First-principles data

Compound	Space group	Case	Functional	Remark	Result	measured
tungsten disilicide	Fm-3m	-	DFT (PBEsol)	-	average volume per atom 16.6 Å³ per atom	WSi2 (I4/mmm): volume = 13.48 Å³/atom (diffraction)
Mo2WNbS8	P-6m2	-	GFN1-xTB (tight binding)	doubtful: it relaxed to a cell whose proportions differ from the given one's by over 8%; without LO-TO splitting	highest phonon wavenumber at q = 0 (without LO–TO splitting) 441 1/cm	-
Fe2CoMn	R3m	-1.5% biaxial strain in the (0001) plane	LAK	-	net spin moment 2.52 μB per atom	-
CSi2	P3m1	-	r2SCAN meta-GGA	-	average DOS within approximately ±0.4 eV of the Fermi level 0.133 states/eV per atom	-
pyrochlore yttrium zirconate	-	(001)-plane biaxial strain: -0.8%	DFT (PBEsol)	doubtful	harmonic average of the effective mass of holes over crystal directions 0.823 m_0	-
VHfN2	P-6m2	-	PET-OMat-S (machine-learned potential)	-	formation energy -1.30 eV atom⁻¹	-
PtVSe2Te2	Pm	-	r2SCAN+D3(BJ)	doubtful	average DOS within approximately ±0.2 eV of the Fermi level 0.205 states/eV per atom; degree of spin polarisation around EF 46.42 %	-
Al2YbGdO6	P-3m1	external pressure of 2.5 GPa	r2SCAN+rVV10	4f moments left out	maximum atom-resolved spin moment 6.740 Bohr magnetons	-
thenardite (Na2SO4)	Fddd	+4.5% biaxial strain in the (001) plane	PET-OMAD-S (machine-learned potential)	-	average volume per atom 13.7 Å³ per atom	unstrained Na2SO4 (Fddd): volume = 12.67 Å³/atom (diffraction)
LaFeSi	P4/nmm	-	DFT (PBEsol)	-	average volume per atom 19.2 Å³ per atom	-
hexagonal cadmium telluride	-	(0001)-plane biaxial strain: +0.5%	DFT (PBEsol)	without LO-TO splitting	highest phonon wavenumber at q = 0 (without LO–TO splitting) 144 1/cm	unstrained CdTe (F-43m): highest zone-centre phonon = 141 cm⁻¹ (Raman scattering)
ZrSe2	-	sheet	HSEsol	-	ionisation energy 6.04 eV	-
CdI2-type hafnium diselenide	-	-	r2SCAN0	-	theoretical Eg 1.80 eV	band gap = 1.13 eV
Sr2BiTaO6	Pmm2	-	r2SCAN meta-GGA	-	effective mass of electrons 2.56 m_0	-
TaRuCo2	P4/mmm	-	DFT (PBE)	-	average DOS within approximately ±0.2 eV of the Fermi level 1.080 states/eV per atom; mean Fermi speed 3.114 10⁵ m/s; polycrystalline shear modulus in the Voigt-Reuss-Hill approximation 127.5 GPa; Young's modulus (Voigt–Reuss–Hill average) 328.1 GPa; elastic stiffness coefficient c11 366.1 GPa; elastic stiffness coefficient c12 232.2 GPa	-
CaB2PtO6	R-3	-	DFT (PBE)	-	unit-cell parameter a 4.843 Å; c-axis lattice parameter 16.21 Å; crystal density 5.337 g/cm3; ⟨dNN⟩ 1.551 Å; distance from calcium to the closest atom in its first coordination shell 2.383 Å; longest Ca bond length in the first coordination shell 2.383 Å	-
γ-molybdenum monocarbide	P-6m2	external pressure of 10 GPa	DFT (PBE)	-	average DOS within approximately ±0.2 eV of the Fermi level 0.206 states/eV per atom; mean Fermi speed 5.773 10⁵ m/s; enthalpy relative to the NiAs-type phase -163.1 meV/atom	-
GeSi3O8	P312	-	PET-OMAD-S+D3(BJ) (machine-learned potential)	-	average volume per atom 15.8 Å³ per atom	-
cobalt iodide	R-3m	-	rev-vdW-DF2	-	crystal density 6.495 g/cm3; ⟨dNN⟩ 2.650 Å; unit-cell parameter a 3.836 Å; c-axis lattice parameter 18.82 Å; mean Co-site bond distance (CN = 6) 2.650 Å	CoI2 (β): density = 5.45 g/cm³ (298 K)
ZnEuSe2	R-3m	-	DFT (PBE)	-	formation energy -1.13 eV atom⁻¹	-
Ru5W2Ta3	P2/m	-	DFT (PBE)	-	average volume per atom 15.6 Å³ per atom	-
V7AgO12	C2/m	-	PBE+U	-	unit-cell parameter a 10.40 Å; lattice parameter b 7.535 Å; c-axis lattice parameter 7.550 Å; conventional unit cell angle β 133.4 deg	-
SnHfO4	P-4m2	-	DFT-LDA	-	mean clamped-ion dielectric constant 5.250; directionally averaged long-wavelength refractive index 2.291; ne − no -0.061	-
Hf2Se3S	-	two-dimensional crystal, +1.6% uniaxial strain along the shortest lattice vector, other dimensions fixed	PBE0@PBE	-	theoretical lowest direct band-gap energy E_dir 2.185 eV	-
tetragonal zirconium dioxide	-	(001)-plane biaxial strain: +3.6%	GW (G₀W₀@LDA)	-	theoretical lowest direct band-gap energy E_dir 5.027 eV	ZrO2 (tetragonal, P42/nmc): smallest direct gap = 5.87 eV (film, nanostructure, 5 nm layers in Al2O3 nanolaminate, Al2O3 absorption subtracted, optical transmission and reflection)
WHf	Cmmm	-	DFT (PBE)	without LO-TO splitting	highest phonon wavenumber at q = 0 (without LO–TO splitting) 152 1/cm	-
InLiCs2Cl6	R-3m	(0001)-plane biaxial strain: +0.8%	HSE06@PBE	-	theoretical Eg 4.73 eV	-
Sr2AsVO6	P4/mmm	-	DFT (PBEsol)	-	theoretical Eg 0.00 eV	-
platinum	-	-	DFT (PBE)	-	average volume per atom 15.6 Å³ per atom	volume = 15.08 Å³/atom (diffraction)
Al2GaMn2Ge	P4mm	(001)-plane biaxial strain: +1.6%	DFT (PBEsol)	-	average DOS within approximately ±0.2 eV of the Fermi level 0.362 states/eV per atom; degree of spin polarisation around EF -12.98 %; maximum atom-resolved spin moment 2.037 Bohr magnetons	-
C15 Ir2Sr	-	-	TPSS	-	average DOS within approximately ±0.2 eV of the Fermi level 0.966 states/eV per atom	-
Mn2SeTe	P-6m2	-	DFT (PBE)	-	average volume per atom 21.3 Å³ per atom	-